Computed values

PET-MAD-S 1.6 (machine-learned potential) run on K4Cd4As2BiSb (space group I4mm, No. 107) finished: cell volume per atom = 30.1 A^3/atom
rev-vdW-DF2 run on Bi2Sr3Te6 (space group R-3m, No. 166) finished: cell volume per atom = 36.0 A^3/atom
B3LYP run on Co2BO3F (space group R-3c, No. 167) (remark: not the ground state) finished: cell volume per atom = 16.5 A^3/atom
r²SCAN run on HgNa2F6 (space group Fm-3m, No. 225) finished: cell volume per atom = 14.1 A^3/atom
OFR2 run on RuCaSrBaO6 (space group F-43m, No. 216) (remark: not the ground state) finished: cell volume per atom = 14.0 A^3/atom
r²SCAN run on Zn3HgBeS5 (space group Imm2, No. 44) finished: cell volume per atom = 19.6 A^3/atom
SevenNet-l3i5 (machine-learned potential) run on NbHf2TiO8 (space group Cm, No. 8), -2.4% uniaxial strain along [001] finished: cell volume per atom = 13.4 A^3/atom
r²SCAN run on IrTiHf2O8 (space group C2/m, No. 12), -4.5% biaxial strain in the (001) plane finished: cell volume per atom = 11.2 A^3/atom
MACE-MPA-0+D3(BJ) (machine-learned potential) run on InHgTeI (space group P3m1, No. 156), +0.8% biaxial strain in the (0001) plane finished: cell volume per atom = 36.6 A^3/atom
r2SCAN+rVV10 run on C5FeS5 (space group C2/c, No. 15), at 2 GPa finished: cell volume per atom = 19.3 A^3/atom
r²SCAN run on CaAs (space group P-62m, No. 189), +0.5% uniaxial strain along [0001] finished: cell volume per atom = 26.6 A^3/atom [experiment: unstrained CaAs (P-62m): volume 26.39 Å³/atom (diffraction)]
r²SCAN run on Cu8Ge (space group I4/mmm, No. 139) finished: cell volume per atom = 11.9 A^3/atom
r²SCAN run on palmierite-type Ba3Nb2O8 (space group R-3m) finished: cell volume per atom = 17.4 A^3/atom [experiment: volume 17.29 Å³/atom (diffraction)]
HSE06+D3(BJ) run on Sn3TaSSe7 (space group P3m1, No. 156), -1% biaxial strain in the (0001) plane finished: cell volume per atom = 22.8 A^3/atom
rigid-ion Morse (force field) run on rock-salt CoO (space group Fm-3m) (remark: not the ground state) finished: cell volume per atom = 9.5 A^3/atom [experiment: volume 9.71 Å³/atom (diffraction)]
r²SCAN run on B5PAs3Sb (space group R3m, No. 160), +1% biaxial strain in the (0001) plane finished: cell volume per atom = 14.4 A^3/atom
r²SCAN run on RuTa15 (space group Pm-3m, No. 221), at 2.5 GPa finished: cell volume per atom = 17.6 A^3/atom
vdW-DF-C09 run on SnNiPd2 (space group P4/nmm, No. 129) finished: cell volume per atom = 14.8 A^3/atom
LDA run on Hg3ZnS2Te2 (space group P3m1), -1.2% biaxial strain in the (0001) plane finished: cell volume per atom = 26.8 A^3/atom
MACE-MPA-0 (machine-learned potential) run on Ga3AlNa4O8 (space group P1, No. 1) finished: cell volume per atom = 13.5 A^3/atom
GGA-PBEsol run on CoPb2TeO6 (space group R-3, No. 148), +2.4% uniaxial strain along [0001] finished: cell volume per atom = 12.8 A^3/atom [experiment: unstrained CoPb2TeO6 (Fm-3m): volume 12.82 Å³/atom (diffraction)]
GGA-PBEsol run on NiVSi (space group Pnma, No. 62), -2% biaxial strain in the (010) plane finished: cell volume per atom = 11.7 A^3/atom
GGA-PBEsol run on NbTaO5 (space group P4/nmm, No. 129) finished: cell volume per atom = 14.1 A^3/atom
rSCAN run on CsAu (space group Pm-3m), at 8 GPa finished: cell volume per atom = 29.7 A^3/atom [experiment: CsAu (Pm-3m) at ambient pressure: volume 38.71 Å³/atom (diffraction)]